First-principles data

| Crystal | Space group | System | Theory | Remark | Result | expt. |
|---|---|---|---|---|---|---|
| 2H-SnS2 | P-3m1 | - | HSE06+D3(BJ) | - | computed widest gap near the Fermi level 2.332 eV; computed gap between filled and empty levels 2.332 eV | band gap 2.14 eV (300 K, optical absorption) |
| RbMnI$_{3}$ | P$\bar{1}$, triclinic | - | HSE | - | computed widest gap near the Fermi level 4.260 eV; computed gap between filled and empty levels 4.260 eV; largest spin moment on one atom 4.493 μB | - |
| thortveitite-type Sc2Ge2O7 | C2/m | Li substituting for Ge, 25% Li | r²SCAN0 | doubtful | computed widest gap near the Fermi level 3.124 eV | - |
| GaAl$_{3}$P$_{2}$As$_{2}$ | P$\bar{4}$m2, tetragonal | - | HSE | - | computed widest gap near the Fermi level 2.187 eV; computed gap between filled and empty levels 2.187 eV | - |
| Mg$_{3}$Cd$_{3}$Se$_{4}$Te$_{2}$ | P3m1, trigonal | Sb dopant on a Te site (next to 4 Cd), on 1 of 8 sublattice sites | DD-r²SCANH | doubtful | computed widest gap near the Fermi level 0.941 eV; net spin moment of the cell 0.000 μB; largest spin moment on one atom 0.000 μB | - |
| Ga$_{3}$BN$_{3}$P | P3m1, trigonal | - | CAM-B3LYP | - | computed widest gap near the Fermi level 4.535 eV; computed gap between filled and empty levels 4.535 eV | - |
| cubic CsCdCl$_{3}$ | - | Pb dopant on a Cd site, on 1 of 8 sublattice sites | DFT-LDA | - | computed widest gap near the Fermi level 2.436 eV; computed gap between filled and empty levels 2.436 eV | undoped CsCdCl3 (P63/mmc): optical gap 4.75 eV (optical absorption) |
| CdZn$_{3}$O$_{4}$ | R$\bar{3}$m, rhombohedral | - | r²SCAN+D3(BJ)-ATM | - | computed widest gap near the Fermi level 0.961 eV; computed gap between filled and empty levels 0.961 eV | CdZn3O4 (alloy, P63mc): band gap 2.46 eV (film, near-band-edge luminescence) |
| InAlPSb | R3m | neutral In-on-Al antisite (next to 3 P and 1 Sb), 32-atom cell | r²SCANh | - | computed widest gap near the Fermi level 0.367 eV; computed gap between filled and empty levels 0.367 eV | - |
| Hf$_{2}$TiS$_{6}$ | - | neutral Ti vacancy in a sheet, 36-atom supercell | HSE | - | computed widest gap near the Fermi level 0.814 eV; largest spin moment on one atom 0.463 μB | - |
| Sr2ScO3Cl | P4/nmm | neutral Cl vacancy, 28-atom cell | HSE | - | computed widest gap near the Fermi level 2.884 eV; computed gap between filled and empty levels 0.901 eV; net spin moment of the cell 1 μB; largest spin moment on one atom 0.040 μB | - |
| rock-salt PbTe | Fm-3m | - | r²SCAN+SOC | - | computed widest gap near the Fermi level 0.300 eV; computed gap between filled and empty levels 0.300 eV | band gap 0.19 eV (rock salt, 4 K, earlier experiment) |
| Sn$_{2}$F$_{3}$Cl | P2$_{1}$3, cubic | neutral Sn vacancy (site 1 of 2), 24-atom supercell | RS-DDH | - | computed widest gap near the Fermi level 4.923 eV; computed gap between filled and empty levels 4.923 eV | - |
| YGa$_{6}$AlN$_{8}$ | P$\bar{4}$2m, tetragonal | - | r²SCAN0 | - | computed widest gap near the Fermi level 4.081 eV; computed gap between filled and empty levels 4.081 eV | - |
| SnHgSe2 | R3m | neutral Sn-on-Hg antisite, 28-atom cell | rev-vdW-DF2 | - | computed widest gap near the Fermi level 0.590 eV; computed gap between filled and empty levels 0.590 eV | - |
| Nb$_{2}$O$_{5}$ | P$\bar{1}$, triclinic | Ni dopant on a Nb site, on 1 of 8 sublattice sites | r²SCAN+rVV10 | - | computed widest gap near the Fermi level 0.905 eV; computed gap between filled and empty levels 0.086 eV | undoped Nb2O5 (amorphous): band gap 3.4 eV |
| Fr$_{2}$Te$_{3}$ | Cc, monoclinic | As dopant on a Te site (5-fold site), on 1 of 18 sublattice sites | DD-RSH-CAM | doubtful | computed widest gap near the Fermi level 0.916 eV; computed gap between filled and empty levels 0.916 eV | - |
| CoVO$_{4}$ | Cmcm, orthorhombic | Se dopant on an O site (2-fold site), on 1 of 24 sublattice sites | HSE | - | computed widest gap near the Fermi level 1.673 eV; computed gap between filled and empty levels 1.673 eV | - |
| TlPbBr$_{3}$ | Cmcm, orthorhombic | Se dopant on a Br site (2-fold site), on 1 of 18 sublattice sites | BLYP | - | computed widest gap near the Fermi level 2.099 eV; computed gap between filled and empty levels 0.191 eV | - |
| CsCaSbCl$_{6}$ | P312, trigonal | neutral Cl vacancy, 27-atom supercell | DD-RSH-CAM | - | computed widest gap near the Fermi level 3.864 eV; computed gap between filled and empty levels 3.864 eV; net spin moment of the cell 1 μB; largest spin moment on one atom 0.418 μB | - |
| Al<sub>2</sub>GaInS<sub>6</sub> | C2/c | neutral In vacancy, 40-atom simulation cell | r²SCAN | - | computed widest gap near the Fermi level 1.657 eV; computed gap between filled and empty levels 0.000 eV | - |
| InAl$_{3}$P$_{2}$As$_{2}$ | P1, triclinic | neutral P-on-Al antisite defect (site 3 of 3), 32-atom supercell | TPSSh | - | computed widest gap near the Fermi level 0.840 eV; computed gap between filled and empty levels 0.840 eV | - |
| Zn$_{8}$S$_{7}$Se | P$\bar{4}$m2, tetragonal | In dopant on a Zn site (site 3 of 4), x_In = 6.25% | GGA-PBEsol | doubtful: the moment doesn't fit the electron count, so bands are partly filled on this k-mesh | computed widest gap near the Fermi level 1.350 eV; computed gap between filled and empty levels 0.000 eV | - |
| BiAsSe3 | R3m | Sb substituting for As, 1 in 7 | AK13 | doubtful: the cells may differ in a second way, such as a distortion that only some of them made, so their differences needn't come from the stated change | computed widest gap near the Fermi level 1.332 eV; computed gap between filled and empty levels 1.332 eV | - |
| InSiTe$_{3}$ | P$\bar{3}$1m, trigonal | - | DD-PBE0 | - | computed widest gap near the Fermi level 0.862 eV; computed gap between filled and empty levels 0.862 eV | - |
| MgHgZnSe$_{3}$ | P3m1, trigonal | Tl dopant on a Hg site, on 1 of 4 sublattice sites | HSE | doubtful | computed widest gap near the Fermi level 0.538 eV; net spin moment of the cell 0.500 μB; largest spin moment on one atom 0.115 μB | - |
| SiO$_{2}$ | Im$\bar{3}$m, cubic | B dopant on a Si site, on 1 of 8 sublattice sites | HSE | - | computed widest gap near the Fermi level 5.983 eV; computed gap between filled and empty levels 1.011 eV; net spin moment of the cell 1 μB; largest spin moment on one atom 0.199 μB | undoped SiO2 (phase not stated): band gap 9.0 eV (indirect) |
| K$_{2}$LiAlP$_{2}$ | Ibam, orthorhombic | Na dopant on a Li site, on 1 of 4 sublattice sites | DD-r²SCANH | - | computed widest gap near the Fermi level 3.206 eV; computed gap between filled and empty levels 3.206 eV | - |
| Al$_{4}$CN$_{2}$O | I$\bar{4}$2m, tetragonal | neutral N vacancy, 40-atom supercell | HSE | - | computed widest gap near the Fermi level 2.451 eV; computed gap between filled and empty levels 0.000 eV | - |
| chalcopyrite CuGaTe$_{2}$ | - | As dopant on a Ga site, on 1 of 8 sublattice sites | HSE | - | computed widest gap near the Fermi level 0.993 eV; computed gap between filled and empty levels 0.993 eV | undoped CuGaTe2 (chalcopyrite, I-42d): band gap 1.23 eV |
| Sn$_{3}$O$_{4}$ | P2$_{1}$/c, monoclinic | Fe dopant on a Sn site (3-fold site), on 1 of 12 sublattice sites | HSE | - | computed widest gap near the Fermi level 2.235 eV; computed gap between filled and empty levels 2.235 eV; net spin moment of the cell 4 μB; largest spin moment on one atom 3.376 μB | Sn3O4 (P21/c): band gap 2.61 eV (nanostructure, diffuse reflectance) |
| YScGe2O7 | C2 | - | HSE | - | computed widest gap near the Fermi level 6.020 eV; computed gap between filled and empty levels 6.020 eV | - |